Computed values

We ran TM on L12 MnNi3 (#221) and found that its density of states within about 0.2 eV of the Fermi level is 0.753 states/eV per atom, its mean Fermi velocity is 3.284 10⁵ m/s, its spin polarisation near the Fermi level is 9.73 % and its largest spin moment on one atom is 3.305 μB. In experiments on MnNi3 (Pm-3m), the ordered moment is 3.2 μB (for Mn, ordered alloy).
When L21 Co2FeAl is calculated with LDA (VWN), the density of states within about 0.2 eV of the Fermi level is 0.347 states/eV per atom, the mean Fermi velocity is 5.098 10⁵ m/s, the spin polarisation near the Fermi level is 30.41 % and the largest spin moment on one atom is 2.660 μB. Measurements on CoFe0.5Al0.5 (Pm-3m) find an ordered moment of 2.68 μB (film, 10 nm, for Fe, 300 K, XMCD sum rules).
We ran MS2 on cubic intermetallic TaCr (#221) and found that its density of states within about 0.2 eV of the Fermi level is 0.957 states/eV per atom and its mean Fermi velocity is 4.950 10⁵ m/s.
We ran r2SCAN on tetragonal LaAs2O4I (#123) and found that its density of states within about 0.2 eV of the Fermi level is 0.061 states/eV per atom.
When TiHfNi (Fmmm) (on the lattice of TiTaNi) is calculated with optPBE-vdW, the density of states within about 0.2 eV of the Fermi level is 1.082 states/eV per atom.
We ran r2SCAN on cubic intermetallic ScPtAgIn (#216) and found that its density of states within about 0.2 eV of the Fermi level is 0.479 states/eV per atom, its mean Fermi velocity is 6.038 10⁵ m/s, its Drude plasma energy (mean over directions) is 5.147 eV and its resistivity times mean free path, ρλ (mean over directions) is 12.11 10⁻¹⁶ Ω m².
When tetragonal ordered LaP0.5Sb0.5 (#123) (on the lattice of La2AsSb) is calculated with HSE06, the density of states within about 0.2 eV of the Fermi level is 0.044 states/eV per atom.
When RuNiCu4 (P4/mmm) is calculated with PBEsol, the density of states within about 0.2 eV of the Fermi level is 0.708 states/eV per atom, the shear modulus (Hill average) is 71.29 GPa, the Young's modulus (Hill average) is 191.4 GPa, the elastic constant C11 is 302.6 GPa, the elastic constant C12 is 151.0 GPa and the elastic constant C13 is 171.7 GPa.
When trigonal BaSi2 (-1.5% biaxial strain in the (11-20) plane) is calculated with SCAN+rVV10, the density of states within about 0.2 eV of the Fermi level is 0.295 states/eV per atom.
When tetragonal intermetallic MoCuAl4 (#123) is calculated with HSE06, the density of states within about 0.2 eV of the Fermi level is 0.359 states/eV per atom.
We ran r2SCAN on rhombohedral intermetallic BaHfBi2 (#166) and found that its density of states within about 0.2 eV of the Fermi level is 0.182 states/eV per atom and its mean Fermi velocity is 5.534 10⁵ m/s.
We ran HSE06 on trigonal V3WAl2C2 (vanadium tungsten aluminum carbide) (#156) and found that its density of states within about 0.2 eV of the Fermi level is 0.413 states/eV per atom.